Simulation summary

* CoFe$_{3}$Cr$_{2}$(PO$_{4}$)$_{6}$ (space group R3): r2SCAN+U nearest neighbours (P–O) 1.51 Å, nearest neighbours (Co–O) 1.89 Å, nearest neighbours (Fe–O) 1.90 Å, nearest neighbours (Cr–O) 2.03 Å
* BaAu$_{2}$Zn$_{2}$ (space group I4/mmm): r2SCAN meta-GGA states at Fermi level with spin-orbit coupling 0.42 per eV per atom
* Ag8ZnAl4 (space group C2/m): r2SCAN meta-GGA field gradient Vzz (Zn) -1.26 ×10²¹ V/m², field gradient's asymmetry (Zn) 0.54, quadrupole coupling size (Zn) 3.71 MHz, highest NQR line (Zn) 1.06 MHz
* NpOBr (space group P4/nmm): r2SCAN+rVV10 formation energy -2.9 eV per atom
* Y$_{2}$InS (space group R3m): r2SCAN+rVV10 states at the Fermi level per eV per atom of its element (Y 4d) 0.75, states at the Fermi level per eV per atom of its element (In 5s) 0.031, states at the Fermi level per eV per atom of its element (In 5p) 0.33, states at the Fermi level per eV per atom of its element (S 3p) 0.037
* HfZnPN (space group R$\bar{3}$m): r2SCAN meta-GGA electrons per atom (filled shells, N 2p) 4.1, band centre from the valence band top (filled shells, N 2p) -4.27 eV
* RbTaB$_{2}$O$_{6}$ (space group Pmn2$_{1}$): r2SCAN meta-GGA hole mass (along c) 1.8 m_e, hole mass (along a) 2.9 m_e, hole mass (along b) 3.4 m_e
* Cs$_{3}$OsO$_{5}$ (space group Cmcm): r2SCAN shifted to the HSE06 gap calculated onset above band gap 0.16 eV, onset of direct absorption at 10 per μm 2.35 eV, direct absorption at 589 nm 0.00 per μm, efficiency of an ideal solar cell 0.5 μm thick by direct absorption 12.7 %
* TiCo$_{4}$Si$_{2}$ (space group P4$_{2}$/mnm): r2SCAN meta-GGA electrons per atom (filled shells, Ti 3d) 3.0, band centre from the Fermi level (filled shells, Ti 3d) -1.95 eV, electrons per atom (filled shells, Co 3d) 7.8, band centre from the Fermi level (filled shells, Co 3d) -2.75 eV, electrons per atom (filled shells, Si 3p) 3.2, band centre from the Fermi level (filled shells, Si 3p) -4.26 eV
* BaPd2In2 (space group I4/mmm): r2SCAN meta-GGA formation energy -0.7 eV per atom
* K$_{2}$CrF$_{5}$ (space group C2/c): r2SCAN+U nearest neighbours (Cr–F) 1.89 Å, nearest neighbours (K–F) 2.57 Å
* HfWAl6 (space group P4/mmm): r2SCAN meta-GGA states at the Fermi level 0.32 per eV per atom
* C14 TiCr2 (space group P63/mmc): r2SCAN meta-GGA volume 13 Å³ per atom; vs measured: volume 14.05 Å³/atom (diffraction)
* osmium tetrachloride (space group Cmmm): r2SCAN+rVV10 energy above hull 0.0 meV/atom, cohesive energy 3.45 eV/atom, density 4.74 g/cm³, formation energy with spin-orbit coupling -0.686 eV/atom; vs measured: OsCl4 (phase not stated): density 4.38 g/cm³ (293 K), formation enthalpy -60.9 kcal/mol (298 K)
* AgNi$_{2}$S$_{4}$ (space group Fd$\bar{3}$m): r2SCAN meta-GGA electrons per atom (filled shells, Ag 4d) 9.6, band centre from the Fermi level (filled shells, Ag 4d) -4.48 eV, electrons per atom (filled shells, Ni 3d) 8.5, band centre from the Fermi level (filled shells, Ni 3d) -3.05 eV, electrons per atom (filled shells, S 3p) 4.6, band centre from the Fermi level (filled shells, S 3p) -4.09 eV
* Na$_{2}$CrTi$_{2}$Se$_{6}$ (space group P$\bar{1}$): r2SCAN meta-GGA electron effective mass 2.00 electron masses